| Compound | Space group | Theory | Result | experiment |
|---|---|---|---|---|
| trigonal Cd7HgS6Te2 | P3m1, no. 156 | hybrid DFT (HSE06) | calculated VBM–CBM gap 0.40 eV | - |
| aluminium antimonide | - | DFT-PBE | volume per atom 30.2 Å^3/atom | volume 28.86 Å³/atom (diffraction) |